First-principles data

With r²SCAN, we obtain for ZrTa5Nb4 (space group P4/mmm) a reflectance at a wavelength of 450 nm of 47 %, a reflectance at a wavelength of 550 nm of 45 %, a reflectance at a wavelength of 633 nm of 56 % and a reflectance at a wavelength of 650 nm of 59 %.
Calculations on AsCuTe (space group Pnma, no. 62) with r²SCAN yield an interband part of Im ε(ω) at a photon energy of 0.5 eV of 21, an interband part of Im ε(ω) at a photon energy of 0.75 eV of 13, an interband part of Im ε(ω) at a photon energy of 1 eV of 13, an interband part of Im ε(ω) at a photon energy of 1.25 eV of 11, an interband part of Im ε(ω) at a photon energy of 1.5 eV of 11 and an interband part of Im ε(ω) at a photon energy of 2 eV of 12.
Calculations on KPaS2 (space group R-3m) with r2SCAN+rVV10 yield a total magnetic moment per atom of 0.00 μB/atom.
With r2SCAN+rVV10, we obtain for BaP2Si (space group I-42d, no. 122) an average Bader charge of Ba of 1.38 e, an average Bader charge of Si of 1.93 e and an average Bader charge of P of -1.66 e.
With r²SCAN, we obtain for HfN8Sc3Zr4 (space group R-3m, no. 166) a formation enthalpy of -2.06 eV per atom.
Calculations on YBS3O12 (space group C2/c) with r²SCAN yield a hole mass parallel to the c-axis of 13 m_0 and a hole eff. mass (b direction) of 42 m_0.
With r²SCAN, we obtain for Mo2Si3Ta2W (space group Ibam, no. 72) an average volume per atom of 14.9 Å3/atom.
Calculations on O9P3Pm (space group Cc, no. 9) with r2SCAN shifted to the HSE06 gap yield a static refractive index n(0) of 1.55, an electronic part of the relative permittivity (εel) of 2.40, a n(589 nm) of 1.56, an optical birefringence (λ → ∞) of 0.015, a birefringence Δn at 589 nm of 0.016 and an Abbe number of 73.
Calculations on MgZn3 (space group P63/mmc, no. 194) with r²SCAN yield a hyperbolic bandwidth of 0.00 eV and an interband ε2 averaged over 800–2500 nm of 78.
Calculations on Ba3CrS9U2 (space group P-3m1, no. 164) with r2SCAN+rVV10 yield a Cr-projected spin moment magnitude from a calculation with spin-orbit coupling of 2.65 μ_B, a U-projected spin moment magnitude from a calculation with spin-orbit coupling of 1.33 μ_B and a total spin magnetic moment with spin-orbit coupling of 5.79 μB per formula unit.
Calculations on MgS4Sc3 (space group I4/mmm, no. 139) with r²SCAN yield a computed E_gap of 0.00 eV.
With r²SCAN, we obtain for C3Er2O9 (space group I213, no. 199) an effective mass of electrons of 4.60 m_0.
With r²SCAN, we obtain for AuNb2Ru (space group I4/mmm, no. 139) a 4d orbital population per Nb atom (occupied states) of 4.2, an occupied Nb 4d band center relative to the Fermi level of -2.33 eV, a 4d orbital population per Ru atom (occupied states) of 7.3, an occupied Ru 4d band center relative to the Fermi level of -2.40 eV, a 5d orbital population per Au atom (occupied states) of 9.4 and an occupied Au 5d band center relative to the Fermi level of -5.78 eV.
Calculations on Al2La2Sc (space group P4/mbm, no. 127) with r²SCAN yield a 5d orbital population per La atom (occupied states) of 2.3, an occupied La 5d band center relative to the Fermi level of -1.15 eV, a 4f orbital population per La atom (occupied states) of 0.1, an occupied La 4f band center relative to the Fermi level of -0.67 eV, a 3d orbital population per Sc atom (occupied states) of 1.5 and an occupied Sc 3d band center relative to the Fermi level of -0.72 eV.
With r²SCAN, we obtain for InRhU (space group P-62m, no. 189) a total magnetic moment per atom of 0.00 μB/atom.
With r²SCAN, we obtain for Ga2ScSn (space group P4/mmm, no. 123) an average volume per atom of 19.5 Å3/atom.
With r²SCAN, we obtain for Ba2NiO12Po3 (space group R-3m, no. 166) a total DOS at the Fermi energy calculated with SOC of 0.10 per eV per atom.
Calculations on Ir3La2Si4Ti (space group P-4m2, no. 115) with r²SCAN yield a Re εr at 633 nm wavelength of 0.04 and an imaginary part of the dielectric function at 633 nm of 15.
Calculations on EuF6Fr2Tl (space group Fm-3m, no. 225) with r²SCAN yield an effective mass of electrons of 15.00 m_0.
With r²SCAN, we obtain for In5SnSr2 (space group I4mm, no. 107) a reflectance at a wavelength of 450 nm of 64 %, a reflectance at a wavelength of 550 nm of 60 %, a reflectance at a wavelength of 633 nm of 62 % and a reflectance at a wavelength of 650 nm of 62 %.
In the lab, GeMnNb (P-62m) shows a volume of 14.94 Å³/atom (diffraction). With r²SCAN, we obtain for GeMnNb (space group Pnma, no. 62) an average volume per atom of 15.1 Å3/atom.
With r2SCAN shifted to the HSE06 gap, we obtain for Mg2PaS6Tl3 (space group C2/m, no. 12) a static refractive index n(0) of 2.63, an electronic part of the relative permittivity (εel) of 6.93, a n(589 nm) of 2.85, an optical birefringence (λ → ∞) of 0.151, a birefringence Δn at 589 nm of 0.192 and a photon energy hν at the 1 per micron onset of direct absorption of 2.88 eV.
With r²SCAN, we obtain for BaAgAuS2 (space group Cmme) an electron DOS effective mass of 0.74 m_0, a Nc at room temperature of 1.6e+19 per cm³, an energy separation to the next conduction band of 0.79 eV, a mh* of 0.41 m_0, a hole density-of-states effective mass of 0.52 m_0 and an effective density of states in the valence band at room temperature of 9.3e+18 per cm³.
Calculations on B3H4NO5 (space group C2/c, no. 15) with r²SCAN yield a 2p orbital population per O atom (occupied states) of 4.9 and an O 2p-band center vs. VBM (occupied states) of -3.22 eV.